{"formula": "Ba2 O3 Zn1", "sg": "Immm, #71", "case": "-1% strain applied along the [100] axis", "xc": "PBEsol+D3(BJ)", "atomic volume [A^3/atom]": 17, "measured": "unstrained Ba2 O3 Zn1 (C2/c): volume 17.36 Å³/atom (diffraction)"}
{"formula": "Cu2 Fe1 Zn1", "sg": "P4/mmm, #123", "xc": "PBEsol", "remark": "doubtful", "ρ_calc [g/cm^3]": 8.758, "average nearest-neighbor distance [Å]": 2.536, "lattice parameter a [Å]": 2.555, "unit-cell parameter c [Å]": 7.213, "average nearest-neighbor distance at the 12-coordinate Fe site [Å]": 2.539}
{"formula": "Ge1 Li1 Lu1 Pt1", "sg": "F-43m, #216", "case": "lattice parameters set to LiLuNiGe values", "xc": "r2SCAN", "polycrystalline Poisson's ratio ν (Hill average)": 0.331, "isotropic aggregate VP [km s⁻¹]": 4.751, "isotropic aggregate VS [km s⁻¹]": 2.390, "θD^el [K]": 326.2}
{"formula": "ordered CdS0.5Se0.5", "sg": "P3m1, #156", "case": "shear strain of +1.12% between the [11-20] and [1-100] directions", "xc": "r2SCAN", "average nearest-neighbor distance [Å]": 2.585, "shortest S–X distance (X in the first shell) [Å]": 2.550, "maximum first-shell S–neighbour separation r_max [Å]": 2.576}
{"formula": "Bi2 O6 U1", "sg": "P-3m1, #164", "case": "biaxially strained by +3% in the (0001) plane, cell otherwise fixed", "xc": "HSE06", "computed direct gap Eg,dir [eV]": 3.301, "orientationally averaged effective hole mass (harmonic average) [m0]": 2.077}
{"formula": "Ca6 Sr1", "sg": "R-3, #148", "xc": "PET-OMat-S (machine-learned potential)", "remark": "without LO-TO splitting", "highest-frequency Γ mode without LO–TO splitting [cm⁻¹]": 139}
{"formula": "Pd6 Sb1 Te2", "sg": "I4mm, #107", "xc": "LDA", "computed electronic band gap [eV]": 0.0}
{"formula": "Ba1 Hg1 I2 O2 Pb1", "sg": "Cm, #8", "xc": "PBEsol", "ε(0)": 17}
{"formula": "Bi2 P2 Sc1 Ti3", "sg": "P3m1, #156", "case": "P3m1 configuration, 24% heteroatomic pairs", "xc": "r2SCAN", "remark": "doubtful: a label or description may not fit the structure that was computed", "average DOS within approximately ±0.4 eV of the Fermi level [states/eV per atom]": 0.623}
{"formula": "Mo1 Ti1 V2", "sg": "Immm, #71", "xc": "PBEsol", "K0 [GPa]": 186}
{"formula": "CsNa5As2", "sg": "Immm", "xc": "PBEsol", "ΔEf [eV/atom]": -0.4}
{"formula": "Ga4 Lu1 Ni2 Sc1", "sg": "Amm2, #38", "xc": "r2SCAN", "ΔEf [eV/atom]": -0.7}